r2SCAN+rVV10 predicts that orthorhombic As4Cs2Sb3Tl in P2_12_12_1 has a volume of 37.3 Å³ per atom. a fit to the RPA's screening (on r2SCAN's bands) predicts that trigonal As2LiYZn in P3m1 has an inverse range of the screening of 1.23 Å⁻¹. r2SCAN's bands fitted to HSE06's (with spin-orbit coupling) gives HfTeS in C2/m (temperature: 600, bands: hse06, doping: 20) a band gap of the bands used, in HSE06 with spin-orbit coupling, negative for an overlap of 0.00 eV. r2SCAN predicts that the (103) surface of Re2OsAl2 in I4/mmm has a surface energy of 2.92 J/m². r2SCAN gives Al20Si4P15 in Pmma a share of sunlight that a flat surface absorbs of 68 %, a transmittance of daylight through a film 200 nm thick of 1 %, a reflectance at 555 nm of 33 % and a contrast of the reflectance between polarisations at 555 nm of 11 points. the Boltzmann equation for a metal (r2SCAN, scaled by Ziman's formula, with PBEsol's spin-orbit correction) predicts that TaRe2Al in Fm-3m (spin-orbit: if heavy) has a phonon-limited resistivity at 77 K by Ziman's formula in r2SCAN, with any correction for spin-orbit coupling of 2.52 μΩ cm. r2SCAN+rVV10 gives triclinic Al7CoO48W8Y8 in P1 a formation energy of -3.10 eV per atom. r2SCAN+rVV10 gives tetragonal BeMgTe2 in I-42d a shear modulus of 23 GPa and a Young's modulus of 59 GPa. r2SCAN+rVV10 predicts that tetragonal As2Ba4Pd in I-42d has a shear modulus of 18 GPa and a Young's modulus of 46 GPa. r2SCAN, from the Fermi surface gives orthorhombic BaSi5Zn in Pnma a mean plasma frequency of 1.44 eV. r2SCAN gives rhombohedral Na2Zn17 in R-3m a net magnetic moment of 0.00 μB per atom. r2SCAN gives rhombohedral Al9Bi2Sb9 in R3m a calculated band gap of 0.70 eV. HSE06 gives tetragonal As4SiSnZn2 in I-42m a calculated band gap of 0.78 eV. r2SCAN predicts that the (111) surface of orthorhombic NiSi2Y in Cmcm (treated as non-magnetic) has a work function of 4.19 eV. r2SCAN+U gives triclinic FeGeO3 in P-1 a volume of 11.5 Å³ per atom. As measured, FeGeO3 (C2/c) has a volume of 11.36 Å³/atom (diffraction). r2SCAN gives the (11-22) surface of Mn2SbTe in P-6m2 a surface energy of 0.63 J/m².